CuPt-ordered GaAlAs2 (R3m) by WC => calculated smallest direct gap 0.762 eV
GaAl5PAs5 (Cm) by r2SCAN+D4 => calculated smallest direct gap 2.064 eV
NaAsSSe (R3m, #160) by HSE06@PBE => calculated smallest direct gap 2.191 eV
InP by HSE06 => calculated smallest direct gap 1.488 eV; vs expt.: band gap 1.42 eV (zincblende)